Computed values

- Hg5ZnTe6 (I222): mBEEF (remark: doubtful: it includes the strain energy of another functional's geometry) formation energy from the elements -0.16 eV per atom
- Al2Cu (C2/m): PBEsol EPC constant λ 0.364, average distance an electron travels between collisions at 300 K 14.18 nm
- Al5Ni4Ti (P4/mmm), fixed CoNi4Al5 cell: r²SCAN room-temperature resistivity 10.7 micro-ohm cm
- ZnAg2Se4 (I41/a): PBEsol wavenumber of the lowest-lying optical phonon at the Brillouin zone centre (negative if imaginary) -32.02 cm^-1
- Rb2Pt3Te4 (Fmmm), on the lattice of Cs2Pt3Te4: HSE06 calculated minimum direct band gap 1.802 eV
- SnIrCa (P4/nmm), (001) plane strained biaxially by +3%, remaining dimensions unchanged: r²SCAN ⟨d_NN⟩ 2.851 Å, shortest bond length from Ir to its first coordination sphere 2.721 Å, d_max from Ir to its first coordination shell 2.721 Å
- GaLi2BS4 (I-4): HSE06 cell volume per atom 17.4 Å³/atom
- TlCs2Cl5 (I4mm): PET-OMAD-S (machine-learned potential) (remark: without LO-TO splitting) highest-frequency Γ mode without LO–TO splitting 274 cm^-1
- CsAgHfF6 (P312), +2.25% shear strain between [1-100] and [11-20]: PET-OMat-S (machine-learned potential) (remark: without LO-TO splitting) highest-frequency Γ mode without LO–TO splitting 559 cm^-1
- InGa3AlSb5 (R3m), +2% biaxial strain in the (0001) plane: r²SCAN wavenumber of the lowest-lying optical phonon at the Brillouin zone centre (negative if imaginary) 31.47 cm^-1
- L12 Pt3In (Pm-3m), +1.2% uniaxial strain along [001]: PET-OMat-S (machine-learned potential) (remark: without LO-TO splitting) highest-frequency Γ mode without LO–TO splitting 175 cm^-1
- KSbSe2 (C2/c), fixed KSbS2 cell: HSE06 calculated energy gap 1.56 eV
- mercuric selenide (R3m): PBEsol (remark: without LO-TO splitting) highest-frequency Γ mode without LO–TO splitting 172 cm^-1 [lab value: HgSe (F-43m): highest zone-centre phonon = 133 cm⁻¹ (90 K, Raman scattering)]
- LaMg3Ca2 (P4/mmm): HSEsol+SOC calculated energy gap 0.00 eV
- Ca3Se2Te (P-3m1): PBEsol (remark: without LO-TO splitting) highest-frequency Γ mode without LO–TO splitting 245 cm^-1
- B4P2AsSb (P3m1): r²SCAN cell volume per atom 13.7 Å³/atom
- sodium metaborate (C2/c): HSE06+D3 calculated minimum direct band gap 6.837 eV
- BeZnSe2 (P-4m2): PBEsol static k value 9.1
- Sc2Sr3O7 (I4/mmm): MACE-MPA-0 (machine-learned potential) G_Hill 41.85 GPa, Young's modulus E in the Hill approximation 111.1 GPa, elastic stiffness coefficient c11 208.9 GPa, elastic stiffness coefficient c12 57.03 GPa, elastic stiffness coefficient c13 60.36 GPa, elastic stiffness coefficient c33 191.7 GPa
- yttrium digermanate (C2/m), (001) biaxial strain, ε = +2%: PBEsol cell volume per atom 14.2 Å³/atom [lab value: unstrained Y2Ge2O7 (P41212): volume = 13.02 Å³/atom (diffraction)]
- Ga4InP3As2 (R3m): PBEsol (remark: doubtful) static k value 14.4
- Al2Ga3TlP6 (P3m1): PBEsol direction-averaged hole mass m_h (harmonic mean) 0.287 m_0, G_Hill 43.57 GPa, Young's modulus E in the Hill approximation 110.4 GPa, elastic stiffness coefficient c11 141.3 GPa, elastic stiffness coefficient c12 52.38 GPa
- Ni3WTi4 (P4/mmm): r²SCAN mass per unit volume 8.161 g cm⁻³, ⟨d_NN⟩ 2.615 Å, length of lattice vector a 3.113 Å, cell length c 11.58 Å, mean distance d_avg of the 14 nearest atoms from the Ni site 2.792 Å
- BaPtCuZn (R3m): WC DOS near E_F (about ±0.2 eV) 0.439 states/eV per atom
- Mg3HgTeSe3 (R3m): DD-r²SCANH calculated energy gap 2.44 eV
- gallium orthoarsenate (F-43m): TM formation energy from the elements -1.34 eV per atom [lab value: GaAsO4 (P3121): formation enthalpy = -240.6 kcal/mol (298 K)]
- FeK2GeTe4 (I-42m), [001] axis strained uniaxially by -1%: r²SCAN+rVV10 (remark: doubtful: the gap is so narrow that the bands may be crossed or inverted) calculated energy gap 0.04 eV
- BaScSb (P4/nmm): WC DOS near E_F (about ±0.2 eV) 1.392 states/eV per atom
- ZrSnS2Se2 (Imm2): PET-OMAD-S (machine-learned potential) formation energy from the elements -0.87 eV per atom
- AlZnCu4Zr2 (P-3m1): PET-OMat-S (machine-learned potential) (remark: without LO-TO splitting) highest-frequency Γ mode without LO–TO splitting 306 cm^-1
- BaTiN2 (P4/nmm): GAM (remark: doubtful) direction-averaged optical dielectric constant 8.881, direction-averaged n(0) 2.980
- KLa2FeO6 (R-3): TASK net magnetization 0.30 Bohr magnetons per atom